Simulation summary

Q: What does PET-OMAD-S (machine-learned potential) give for ordered Ga1.5Al0.5NP (R3m, no. 160)?
A: The mean atomic volume is 15.5 Å3/atom.

Q: What does r2SCAN meta-GGA give for Ni2Se3 (R-3c)?
A: The mean atomic volume is 17.3 Å3/atom.

Q: What does MACE-MPA-0 (machine-learned potential) give for Au2Cu8Ge (C2/m, no. 12)?
A: The mean atomic volume is 14.3 Å3/atom.

Task: estimate the DFT (PBEsol) result for FeRu3P4 (C2).
Answer: mean atomic volume 12.9 Å3/atom

Q: What does PET-MAD-S 1.6 (machine-learned potential) give for Bi3Ga (Pm-3m, no. 221)?
A: The mean atomic volume is 29.1 Å3/atom.

Experiment gives CdO (Fm-3m) a volume of 12.95 Å³/atom (diffraction).
Task: estimate the r2SCAN meta-GGA result for wurtzite CdO (P63mc, no. 186).
Answer: mean atomic volume 16.2 Å3/atom

Task: estimate the HSE06 hybrid DFT result for Sr2NH (P-3m1).
Answer: mean atomic volume 19.7 Å3/atom

Task: estimate the SevenNet-l3i5 (machine-learned potential) result for AlLa3O (Cmcm, no. 63).
Answer: mean atomic volume 25.4 Å3/atom

Task: estimate the PET-OMat-S (machine-learned potential) result for Ge2NdPd (Cmcm, no. 63).
Answer: mean atomic volume 20.8 Å3/atom

Task: estimate the HSE06 hybrid DFT result for NPbTi2 (R-3m, no. 166).
Answer: mean atomic volume 15.1 Å3/atom

Q: What does HSE06 hybrid DFT give for ordered Hg0.2Zn0.8Te (Imm2, no. 44)?
A: The mean atomic volume is 30.2 Å3/atom.

Q: What does CHGNet 0.3.0 (machine-learned potential) give for BaFe2O8P2 (R-3, no. 148)?
A: The mean atomic volume is 13.0 Å3/atom.

Task: estimate the PET-OMat-S (machine-learned potential) result for ordered AlP0.6Sb0.4 (Imm2, no. 44).
Answer: mean atomic volume 24.2 Å3/atom

Q: What does DFT (PBEsol) give for InRhO3 (Pnma)?
A: The mean atomic volume is 11.0 Å3/atom.

Task: estimate the r2SCAN meta-GGA result for V3FeN (Cmcm).
Answer: mean atomic volume 10.9 Å3/atom

Task: estimate the PET-MAD-S 1.6 (machine-learned potential) result for BrN3Pb (Pnma, no. 62).
Answer: mean atomic volume 19.1 Å3/atom

Q: What does HSE06 hybrid DFT give for GdPd2Si2 (Fmmm, no. 69)?
A: The mean atomic volume is 17.2 Å3/atom.

Task: estimate the DFT (PBEsol) result for Ge3PbSe3Te (Cm, no. 8).
Answer: mean atomic volume 24.5 Å3/atom

Q: What does HSE06 hybrid DFT give for Cd4HgSeTe4 (Imm2)?
A: The mean atomic volume is 34.1 Å3/atom.

Q: What does r2SCAN meta-GGA give for ordered Hg0.4Zn0.6S0.8Se0.2 (I-4m2, no. 119)?
A: The mean atomic volume is 22.6 Å3/atom.

Q: What does r2SCAN meta-GGA give for BaCd6N6Sr2 (P-31m, no. 162)?
A: The mean atomic volume is 17.1 Å3/atom.

Experiment gives AuSn4 (Aea2) a volume of 24.84 Å³/atom (diffraction).
Q: What does DFT (PBEsol) give for η-AuSn4 (Ccce)?
A: The mean atomic volume is 24.8 Å3/atom.

Q: What does DFT (PBEsol) give for ordered SnSe0.5Te0.5 (I41/amd, no. 141)?
A: The mean atomic volume is 28.6 Å3/atom.

Q: What does HSE06 hybrid DFT give for Ca3InN3 (P63/m, no. 176)?
A: The mean atomic volume is 17.2 Å3/atom.

Q: What does HSE06 hybrid DFT give for As2BaCaCd (Cmc21, no. 36)?
A: The mean atomic volume is 28.5 Å3/atom.

Q: What does r2SCAN meta-GGA give for AgInPtSc (F-43m, no. 216)?
A: The mean atomic volume is 18.2 Å3/atom.

Task: estimate the PET-OMAD-S (machine-learned potential) result for Ag5Sn (C2/m, no. 12).
Answer: mean atomic volume 17.7 Å3/atom

Q: What does HSE06 hybrid DFT give for TiIrGe (Pnma)?
A: The mean atomic volume is 15.1 Å3/atom.

Q: What does MACE-MPA-0 (machine-learned potential) give for CaGePRh2 (I4mm, no. 107)?
A: The mean atomic volume is 17.2 Å3/atom.

Task: estimate the rev-vdW-DF2 result for Hf4Ta2NbC7 (C2/m).
Answer: mean atomic volume 11.8 Å3/atom

Task: estimate the DFT (PBEsol) result for Cl6CsV (C2/m, no. 12).
Answer: mean atomic volume 29.7 Å3/atom

Q: What does r2SCAN meta-GGA give for GaMgNiRu (F-43m, no. 216)?
A: The mean atomic volume is 13.2 Å3/atom.